DFT results

- monoclinic C12H16CuN4O4 (P21/c, #14): r²SCAN+rVV10 elastic tensor component C11 47.6 GPa, elastic tensor component C12 9.7 GPa, elastic tensor component C13 13.3 GPa, elastic tensor component C22 20.1 GPa, elastic tensor component C23 14.9 GPa, elastic tensor component C33 50.4 GPa
- orthorhombic Sr4Pt3Si (Pmm2, #25): r²SCAN modulus of rigidity 20.2 GPa, Young's modulus 53.3 GPa, Poisson ratio (ν) 0.32, mass per unit volume 7.26 g/cm³, bulk modulus (K) 48.7 GPa, universal anisotropy index A^U 0.17
- tetragonal SrCu2Sb2 (P4/nmm, #129): r²SCAN theoretical E_g^SOC 0.00 eV; vs measured: band gap 0 eV (a metal, no gap)
- triclinic CrV5(PO4)6 (P1, #1): r²SCAN+U μ_0M_s 0.027 T